First-principles data

TiW2 (space group P-3m1) was studied in GGA-PBEsol, where its lattice constant a equals 4.431 Å and its lattice constant c equals 2.747 Å. A nanosheet of PtSe₂Te₂Ti was studied in GGA-PBEsol, where its lattice constant a equals 3.779 Å and its height between the outermost atoms equals 8.585 Å. An As atom occupying a Se lattice site in SSeW (space group P6̄m2) (site fraction 1/8) was studied in PBE+D3(BJ), where its lattice constant a equals 3.212 Å, its lattice constant c equals 12.45 Å, its mean distance from the doped site to its 3 nearest neighbours equals 2.556 Å and its change in volume per atom equals -0.297 %. Within GGA-PBEsol, a Si atom occupying an In lattice site (site 1 of 2) in AlGa₃In₂N₆ (space group P1) (site fraction 1/4) is found to have a lattice constant a of 3.241 Å, a lattice constant b of 5.284 Å, a lattice constant c of 8.579 Å, a mean distance from the doped site to its 4 nearest neighbours of 1.777 Å and a change in volume per atom of -3.355 %. Within GGA-PBE, N₂SiZn (space group R3m) (-1.6% biaxial strain in the (0001) plane, indexed on the ordered cell) is found to have a lattice constant a of 3.040 Å and a lattice constant c of 15.80 Å. Ge substituting for As in CuPt-ordered Ga2AsSb (space group R3m) (1 in 7) was studied in GGA-PBEsol, where its lattice constant a equals 4.152 Å, its lattice constant c equals 20.56 Å, its mean distance from the doped site to its 4 nearest neighbours equals 2.452 Å and its change in volume per atom equals -0.288 %. Within r²SCAN, an O atom occupying a N lattice site (next to 6 Hf) in C₂Hf₃N₂Zr (space group Pmm2) (doped with 12.5% oxygen) is found to have a lattice constant a of 3.252 Å, a lattice constant b of 4.578 Å, a lattice constant c of 6.531 Å, a mean distance from the doped site to its 6 nearest neighbours of 2.376 Å and a change in volume per atom of 0.153 %. Within GGA-PBE, As₂Cu₂MnNi (space group P2₁/m) is found to have a lattice constant a of 6.507 Å, a lattice constant b of 3.678 Å, a lattice constant c of 7.314 Å and a β of the conventional cell of 92.95 °. Within rev-vdW-DF2, orthorhombic GeSe is found to have a lattice constant a of 11.07 Å, a lattice constant b of 3.898 Å and a lattice constant c of 4.372 Å. In experiments on GeSe (Pnma), a = 10.842, b = 3.839, c = 4.395 Å (295 K, powder XRD, on the paper's own axes). A Zn atom occupying a Ga lattice site (site 2 of 4) in Ga₄SSe₃ (space group P3m1) (25% Zn-doped, under +2% (0001) epitaxial strain) was studied in PBE+D3(BJ), where its lattice constant a equals 3.812 Å, its lattice constant c equals 15.04 Å, its mean distance from the doped site to its 4 nearest neighbours equals 2.338 Å and its change in volume per atom equals -3.269 %. An Al atom occupying a Si lattice site in Ge₃Si (space group R3̄m) (site fraction 1/8) was studied in GGA-PBE, where its lattice constant a equals 4.028 Å, its lattice constant c equals 39.55 Å, its mean distance from the doped site to its 4 nearest neighbours equals 2.465 Å and its change in volume per atom equals 0.775 %. LaB6 (space group Pm-3m) was studied in GGA-PBE, where its lattice constant a equals 4.152 Å. Experiment gives it a = 4.157 Å (CaB6 type). A film with its surfaces parallel to the (110) planes of AgAu₅ (thickness ≈ 8 Å, indexed as {210} in the underlying cubic cell) was studied in GGA-PBEsol, where its lattice constant a equals 4.987 Å, its lattice constant b equals 7.615 Å, its mean distance to the nearest neighbour equals 2.764 Å and its height between the outermost atoms equals 6.934 Å. Within r²SCAN, HgReO3 (space group Pm-3m) is found to have a lattice constant a of 3.913 Å. BGaNSb (space group R3m) was studied in GGA-PBEsol, where its lattice constant a equals 3.465 Å, its lattice constant c equals 17.35 Å, its density equals 5.972 g/cm³, its mean distance to the nearest neighbour equals 1.849 Å and its shortest distance between two atoms equals 1.538 Å. In substituting for Sn in Heusler TiCo2Sn (space group Fm-3m) (1 in 8) was studied in r²SCAN, where its lattice constant a equals 6.058 Å, its mean distance from the doped site to its 8 nearest neighbours equals 2.640 Å and its change in volume per atom equals -0.058 %.